Computed values

With r²SCAN+U, we obtain for Cr2Ho2O7 [I41/a] an E_form of -3.0 eV per atom.
Calculations on ReTi2O6 [P21/c] with DFT (r2SCAN) yield a volume per atom of 11 Å³ per atom.
With DFT (r2SCAN), we obtain for Bi2CaTeSe3 [P3m1] an E_form of -0.9 eV per atom.
With r²SCAN+U, we obtain for Ba2CoO4 [P21/c] a ρ of 5.56 g/cm³ and an energy relative to competing phases of -19 meV atom⁻¹.
Calculations on the (111) surface of Zn4SnGe4As6Te [F-43m] with DFT (r2SCAN) yield an E_surf of 0.6 J/m².
With r²SCAN+U, we obtain for CuYO3 [Pnma] a modulus of rigidity (G) of 67 GPa and a tensile modulus of 174 GPa.
Calculations on BiGeRuO7 [Cc] with r²SCAN+rVV10 yield a ρ of 7.50 g/cm³, an energy relative to competing phases of 153 meV atom⁻¹ and an E_coh per atom of 4.50 eV per atom.
Calculations on SnPt3Se6 [P3m1] (spin polarisation off) with r²SCAN+rVV10 yield an E_form of -0.4 eV per atom.
With r²SCAN+rVV10, we obtain for BiCu4O3 [P-1] a volume per atom of 13 Å³ per atom.
Calculations on Ta2RuO7 [C2/c] with r²SCAN+rVV10 yield a maximum local magnetic moment of 1.01 μB, a spontaneous magnetization of 0.00 T and a ferromagnetic stabilization energy relative to the lowest competing magnetic order of -164 meV per magnetic atom.
Calculations on LaYMgO4 [P4/nmm] with DFT (r2SCAN) yield an E_form of -3.2 eV per atom.
With DFT (r2SCAN), we obtain for Pt2CoMo [P63/mmc] an E_form of 0.0 eV per atom.
Calculations on OsReTa2 [Fm-3m] (compare: elements) with RPBE yield a volume calculated with the RPBE functional of 16.50 Å³ per atom and a ΔEf (RPBE) of -0.348 eV per atom.
With r²SCAN+rVV10, we obtain for PNSe [Cmc21] (no spin) a ρ of 3.73 g/cm³ and an E_coh per atom of 3.87 eV per atom.
Calculations on Ag5AlS4 [P212121] with r²SCAN+rVV10 yield an E_form of -0.4 eV per atom.
Calculations on Ge2TeS6 [P21] with r²SCAN+rVV10 yield a calculated direct band gap of 0.45 eV.
Calculations on Mn3VC [P4/mmm] with DFT (r2SCAN) yield a volume per atom of 12 Å³ per atom.
Calculations on Cu6Mn5Ti13O4 [R-3m] (double counting: fixed, bands: pbesol, kelvin: 600) with PBEsol+DMFT at 600 K with a fixed double counting, paramagnetic yield a charge gap of the paramagnetic DMFT solution of 0.0 eV, a DMFT mass renormalization of 2.01, a DMFT-calculated electronic heat capacity coefficient per f.u. of 144.0 mJ/(mol K²), a long-time μ_loc (DMFT) of 1.74 μB and an instantaneous local moment from dynamical mean-field theory of 2.67 μB.
When Mg3N2 (Ia-3) is measured, the formation enthalpy is -463.2 kJ/mol (298 K). With the learned potential PET-MAD, at its own relaxed structure and not DFT's, we obtain for trimagnesium dinitride (Mg3N2) [P63/mmc] a volume V after geometry optimisation with a machine-learned force field of 12.42 Å³ per atom, a ML-potential energy of formation for structures optimised with the same potential of -0.854 eV per atom and a ΔE_MLIP vs. competing phases (all phases MLIP-relaxed) of 69 meV atom⁻¹.
With DFT (r2SCAN), we obtain for Ag3ScGeO5 [P-1] an E_form of -1.6 eV per atom.
Calculations on Mg19C3N7S2I [P63/mmc] with DFT (r2SCAN) yield a volume per atom of 15 Å³ per atom.
Calculations on Li6O4 [C2] with DFT (r2SCAN) yield an E_form of -1.8 eV per atom.
With DFT (r2SCAN), we obtain for AlFe4VTa2 [P4/mmm] a magnetization M of 0.0 Bohr magnetons per atom.
Calculations on WNi2O6 [P-3] with r²SCAN+U yield a maximum local magnetic moment of 1.70 μB, a spontaneous magnetization of 0.00 T and a ferromagnetic stabilization energy relative to the lowest competing magnetic order of -12 meV per magnetic atom.
Calculations on Sn2RhCr [P21] with DFT (r2SCAN) yield a magnetization M of 0.0 Bohr magnetons per atom.
With DFT (r2SCAN), we obtain for NaTcO5As [C2/c] a volume per atom of 12 Å³ per atom.
With DFT (r2SCAN), we obtain for TcHfSb(210) surface [F-43m] (remark: perhaps lowered by a distortion) an E_surf of 1.2 J/m².
Calculations on Mo7Ni3O20 [Cmmm] with r²SCAN+U yield a ρ of 5.86 g/cm³ and an energy relative to competing phases of 20 meV atom⁻¹.
Experimentally, Fe4N (Pm-3m) has a saturation moment per atom of 1.772 μB (powder, magnetization). Calculations on tetrairon mononitride (Fe4N) [Cmce] with DFT (PBEsol) yield a magnetization M of 1.6 Bohr magnetons per atom.
With DFT (r2SCAN), we obtain for SrSc2O2 [P4/nmm] a magnetization M of 0.0 Bohr magnetons per atom.
Calculations on ScCo2Sr2N3 [C2/m] with DFT (r2SCAN) yield a magnetization M of 0.0 Bohr magnetons per atom.
Calculations on V3PdAu2 [C2/m] with DFT (r2SCAN) yield a calculated bandgap of 0.0 eV.